Simulation summary

monoclinic NbTaO4Cl2 in P21/m, no. 11 was studied in r²SCAN+rVV10, where its net moment equals 0.00 μB/atom.

Within r2SCAN, cubic BiK6Sb in Fm-3m, no. 225 is found to have a density of 2.87 g/cm³, an energy above competing phases of 185 meV/atom, a cohesive energy of 1.59 eV/atom and a states at Fermi level of 0.09 per eV per atom.

Within r2SCAN, orthorhombic VInO4 is found to have a density of 4.69 g/cm³, an energy above competing phases of -44 meV/atom and a cohesive energy of 5.35 eV/atom. As measured, VInO4 (phase not stated) has a density of 4.61 g/cm³ (crystalline phase).

Within r²SCAN+U, trigonal VSiF6 in P-31c, no. 163 is found to have a net moment of 0.00 μB/atom.

orthorhombic KSiON in Pca21, no. 29 was studied in r2SCAN, where its density equals 2.99 g/cm³, its energy above competing phases equals -51 meV/atom and its cohesive energy equals 5.17 eV/atom.

tetragonal Al2Pt2Eu in P4/nmm, no. 129 was studied in r2SCAN (remark: the magnetic order is undecided), where its largest atomic moment equals 6.78 μB, its magnetisation equals 0.00 T, its size of the spin polarisation at Fermi level equals 0.0 % and its lead of parallel spins over the best other order equals -4 meV per magnetic atom.

Within r2SCAN, orthorhombic BeCoW2Si2 in Ama2, no. 40 is found to have a density of 11.63 g/cm³, an energy above competing phases of -16 meV/atom, a cohesive energy of 5.98 eV/atom and a states at Fermi level of 0.38 per eV per atom.

Within HSE06, rhombohedral PtAg2Cl6 in R-3, no. 148 is found to have a computed band gap of 2.78 eV.

Within r2SCAN, orthorhombic SrGe in Pnma, no. 62 is found to have a computed band gap of 0.00 eV.

Within HSE06, KSbF6 in P312 is found to have a volume of 20.1 Å³/atom.

Within PBE, tetragonal TiCs4Te4 in P-421c, no. 114 is found to have a net moment of 0.00 μB/atom.

monoclinic Li2Na2TeO5 in C2/m, no. 12 was studied in HSE06, where its computed band gap equals 4.23 eV.

Within r²SCAN+rVV10, monoclinic Mo2LiO4 in C2/m, no. 12 is found to have a volume of 10.3 Å³/atom.

tetragonal GaMnGe in P4/nmm, no. 129 was studied in PBE, where its density equals 7.16 g/cm³, its energy above competing phases equals 37 meV/atom, its cohesive energy equals 3.51 eV/atom and its states at Fermi level equals 0.56 per eV per atom.

cubic Be2LaH7 in Pa-3, no. 205 (substrate: CaF2(111)) was studied in r2SCAN, where its strain at the best simple match to CaF2(111) equals 7.4 %, its strain at the best match to CaF2(111) that keeps its symmetry equals 24.4 %, its strain at the best simple match to CaF2(111) that keeps its symmetry equals 24.4 % and its smallest cell that fits CaF2(111) within 2% equals 90 Å².

Within r²SCAN+U, cubic HfNi2O4 in Fd-3m, no. 227 is found to have a net moment of 0.57 μB/atom.

orthorhombic Na2S3 in Cmc21, no. 36 was studied in HSE06, where its computed band gap equals 2.18 eV.

tetragonal BeKH3 in I4/mmm, no. 139 was studied in r2SCAN, where its net moment equals 0.00 μB/atom.

tetragonal AlMn2Te4 in I-4, no. 82 was studied in r2SCAN, where its volume equals 32.0 Å³/atom.

Within r2SCAN, tetragonal Be2Ru2Si in I4/mmm, no. 139 is found to have a shear modulus of 70 GPa and a Young's modulus of 190 GPa.

trigonal VSc5C4F4 in P3m1, no. 156 was studied in r²SCAN+rVV10, where its net moment equals 0.00 μB/atom.

Pd2Se3S in P-1 was studied in r²SCAN+rVV10, where its energy of formation equals -0.31 eV/atom.

Al2V3Mo7O18 in P3 was studied in r²SCAN+U, where its net moment equals 0.03 μB/atom.

Within r²SCAN+rVV10, monoclinic SnFeAg2S4 in Pm, no. 6 is found to have a volume of 22.0 Å³/atom. In the lab, SnFeAg2S4 (I-42m) shows a volume of 22.57 Å³/atom (diffraction).

Within r2SCAN, VGa in P4/mmm is found to have a density of 6.98 g/cm³, an energy above competing phases of -36 meV/atom, a cohesive energy of 4.06 eV/atom and a states at Fermi level of 0.50 per eV per atom.

monoclinic SiPN3 in P21, no. 4 was studied in r2SCAN, where its shear modulus equals 117 GPa and its Young's modulus equals 277 GPa.

Within r2SCAN, monoclinic CoNa4O4F in C2/m, no. 12 is found to have a computed band gap of 1.15 eV.

Within r²SCAN+rVV10, tetragonal Na4SiSe4 in P-421c, no. 114 is found to have a bulk modulus of 25 GPa.

monoclinic Li2GeO3 in P21/c, no. 14 was studied in r2SCAN, where its net moment equals 0.00 μB/atom.

Within r²SCAN+U, monoclinic VCr2F6 in C2, no. 5 is found to have a volume of 12.6 Å³/atom.

Within r²SCAN+U, rhombohedral FeF4 in R-3, no. 148 (remark: the magnetic order is undecided) is found to have a net moment of 0.27 μB/atom.

Within PBEsol+DMFT at 600 K, paramagnetic, CaMnSi2O6 in C2/c (double counting: following, kelvin: 600) is found to have a gap of the paramagnet by DMFT of 4.7 eV, a paramagnet's largest lasting local moment along one axis by DMFT of 4.9 μB and a largest instantaneous local moment along one axis by DMFT of 4.87 μB.